{"compound": "scotlandite (PbSO3)", "system": "-2% strain applied along the [001] axis", "method": "GGA-PBEsol", "volume [Å3/atom]": 14.3, "observed": "unstrained PbSO3 (P21/m): volume 14.77 Å³/atom (diffraction)"}
{"compound": "CuAu-type In0.5Ga0.5P", "method": "GGA-PBE", "volume [Å3/atom]": 23.5}
{"compound": "Sc2Ta2GaAs", "space_group": "F222", "system": "+0.8% isotropic strain within the (010) plane", "method": "PET-MAD-S 1.6 (machine-learned potential)", "energy relative to the unstrained structure [meV per atom]": 1.541, "half-trace of the in-plane stress tensor (compression negative) [GPa]": 1.713}
{"compound": "CuZr", "space_group": "Cm", "system": "+0.8% uniaxial strain along [100]", "method": "GGA-PBEsol", "largest Zr–ligand distance in the first coordination shell [Å]": 3.308, "average transverse strain [%]": -0.308}